{"formula": "HfSe₄Sn", "case": "freestanding sheet", "xc": "MS2", "E_vac − E_F [eV]": 5.94}
{"formula": "gallium(III) antimonide", "sg": "I4̄m2", "case": "(100)-oriented surface, thickness t = 16.3 Å", "xc": "r²SCAN", "E_vac − E_F [eV]": 4.34, "observed": "GaSb (F-43m): work function 4 eV (single crystal, (100) face, p-type)"}
{"formula": "graphite (C)", "sg": "P63/mmc", "case": "sheet, 3 layers", "xc": "r²SCAN", "remark": "doubtful", "E_vac − E_F [eV]": 4.36, "observed": "C (graphene, P63/mmc): work function 4.6 eV (monolayer)"}
{"formula": "Ag₂AlMg", "sg": "Fm3̄m", "case": "(110)-oriented surface, thickness t = 9.2 Å", "xc": "PBE", "E_vac − E_F [eV]": 4.31}